Calculated properties

We ran r2SCAN on C40 VSi2 and found that its cell volume per atom is 12.5 Å3/atom. When it is measured, the volume is 12.82 Å³/atom (diffraction).

When AgCo4 [I4/m, #87] (-1.5% (001) biaxial strain) is calculated with LDA, the DOS within ~0.2 eV of EF is 0.975 states/eV per atom, the spin polarization near EF is -66.40 % and the maximum spin magnetic moment on a single atom is 1.616 μ_B.

We ran MACE-MPA-0+D3(BJ) (machine-learned potential) on Bi2TeO6 [Cmce, #64] and found that its E_f is -1.43 eV atom⁻¹.

When Cu [Fm-3m] (+3% uniaxial strain along [001]) is calculated with LDA, the DOS within ~0.2 eV of EF is 0.288 states/eV per atom, the mean carrier speed at the Fermi energy is 11.16 10⁵ m/s, the energy difference ΔE with respect to the unstrained lattice is 2.955 meV/atom and the uniaxial normal stress (compression negative) is 3.047 GPa.

We ran r2SCAN on PbSn4CdSe6 [P2/m] (on the lattice of PbSn4ZnSe6) and found that its mean nearest-neighbor separation is 2.900 Å and its average distance from the Cd site to its 6 nearest neighbors is 2.908 Å.

We ran LDA on YOI [R-3m, #166] ((0001) in-plane biaxial strain of +2.4%, no out-of-plane cell relaxation) and found that its hole effective mass mh* harmonically averaged over directions is 0.802 m_0.

We ran r²SCAN+rVV10 on Y2RePt3Si4 [P-4m2, #115] and found that its cell volume per atom is 17.0 Å3/atom.

When CsBH2F2 [P1, #1] is calculated with r2SCAN, the energy difference ΔE with respect to the Imm2 ordered configuration is -22.00 meV/atom.

We ran PET-OMat-S (machine-learned potential) on Hf4AlC2As [P-6m2, #187] and found that its cell volume per atom is 16.3 Å3/atom.

We ran r²SCAN+rVV10 on CuP2MoSe6 [C2/m] and found that its DOS within ~0.4 eV of EF is 0.402 states/eV per atom, its spin polarization near EF is -12.15 %, its maximum spin magnetic moment on a single atom is 0.399 μ_B and its energy difference ΔE with respect to the C2 ordered configuration is 55.03 meV/atom.

We ran MACE-MPA-0 (machine-learned potential) on TaPt2SSe5 [P3m1, #156] (remark: doubtful: it includes the strain energy of another functional's geometry) and found that its E_f is -0.48 eV atom⁻¹.

When Na3AuTe2 [I4132, #214] (under uniaxial strain of +1.2% in the [111] direction) is calculated with r2SCAN, the average electron effective mass is 0.27 m_0.

When TiAg2Pt [P4/mmm, #123] is calculated with vdW-DF-C09 (remark: doubtful: it includes the strain energy of another functional's geometry), the E_f is -0.15 eV atom⁻¹.

We ran HSE06 on L12 PdCu3 [Pm-3m] (-1.5% uniaxial strain along [110]) (remark: doubtful: the k-mesh, or the interpolation on it, may be too coarse) and found that its DOS within ~0.2 eV of EF is 0.253 states/eV per atom and its mean carrier speed at the Fermi energy is 10.01 10⁵ m/s.

When β-GaN ([110] axis strained by +1.6%, remaining dimensions unchanged) is calculated with mTASK, the average electron effective mass is 0.16 m_0. As measured, unstrained GaN (zincblende, F-43m) has an electron mass of 0.15 m_e.

We ran PBEsol on CrMnAs [P4/nmm, #129] (remark: doubtful) and found that its calculated band gap is 0.00 eV.